Calculated properties

At the GGA-PBE level, PrAuGe (space group P63mc) shows a density ρ of 9.72 g cm⁻³, a ΔE vs. competing phases of -104 meV atom⁻¹ and a DOS(E_F) of 0.27 per eV per atom.
According to HSE, AuBrF (space group C2/m) has a computed energy band gap of 1.9 eV.
According to HSE06+D3, Hg3(AsO4)I (space group P21/m) has a ΔE_f of -0.7 eV atom⁻¹.
According to r2SCAN+U, Ti7F27 (space group P1) (remark: the magnetic order is undecided) has a largest site-resolved magnetic moment of 0.70 μB, a spontaneous magnetization of 0.02 T and an energetic preference for ferromagnetism over the lowest-lying alternative ordering of 0.0 meV per magnetic atom.
According to r2SCAN+U, Rb2NiPtF6 (space group P4/mmm) has a ΔE_f of -2.2 eV atom⁻¹.
According to r²SCAN, EuCO3 (space group P21/m) has a mean atomic volume of 13 Å³/atom.
According to GGA-PBEsol, GdAcO3 (space group Pnma) has a constant-volume pressure rise per kelvin at 300 K from DFT-PBEsol of 2.62 MPa/K.
According to r²SCAN, FeIr (space group P-6m2) has a ΔE_f of -0.1 eV atom⁻¹.
At the r2SCAN+U level, FeTcF7 (space group Cm) shows a computed min. direct gap of 1.88 eV.
At the r2SCAN+rVV10 level, KBe2F5 (space group C2) shows a ΔE_f of -3.5 eV atom⁻¹.
According to GGA-PBE, MgIn2Se4 (space group R-3m) has a magnetization M of 0.0 Bohr magnetons per atom.
At the r²SCAN level, MgMoAl4 (space group F-43m) shows a density ρ of 3.99 g cm⁻³, a ΔE vs. competing phases of 159 meV atom⁻¹, an atomization energy per atom of 3.71 eV atom⁻¹ and a DOS(E_F) of 0.04 per eV per atom.
At the r²SCAN level, UPd2Si2 (space group I4/mmm) shows a mean atomic volume of 17 Å³/atom. As measured, UPd2Si2 (I4/mmm) has a volume of 17.67 Å³/atom (diffraction).
At the r²SCAN level, U2TiTaN6 (space group C2/m) shows a ΔE_f of -1.5 eV atom⁻¹.
According to GGA-PBE, HfB4 (space group P4/mbm) has a density ρ of 7.94 g cm⁻³, a ΔE vs. competing phases of 330 meV atom⁻¹, an atomization energy per atom of 6.56 eV atom⁻¹ and a DOS(E_F) of 0.19 per eV per atom.
According to r²SCAN, YAgO2 (space group R-3m) has a ΔE_f of -2.5 eV atom⁻¹.
According to r²SCAN, CaHgBi (space group P63mc) has a density ρ of 8.13 g cm⁻³, a ΔE vs. competing phases of 86 meV atom⁻¹ and a DOS(E_F) of 0.27 per eV per atom.
According to GGA-PBE, CsKPd (space group Pnma) has a mean atomic volume of 41 Å³/atom.
At the r²SCAN level, LiCuFe2S4 (space group Pmn21) shows a magnetization M of 0.0 Bohr magnetons per atom.
At the HSE level, AuTlP (space group C2/m) shows a computed energy band gap of 0.0 eV.
At the r2SCAN+U level, SrCrSi2O6 (space group P4/m) shows a ΔE_f of -3.0 eV atom⁻¹.
At the HSE level, RhBr2Cl (space group Fddd) shows a computed energy band gap of 2.9 eV.
At the DD-r2SCANH with spin-orbit coupling level, KTlBr2 (space group P4/mmm) shows a computed energy band gap of 3.9 eV.
At the r²SCAN level, RbSbO2 (space group C2/c) shows a magnetization M of 0.0 Bohr magnetons per atom.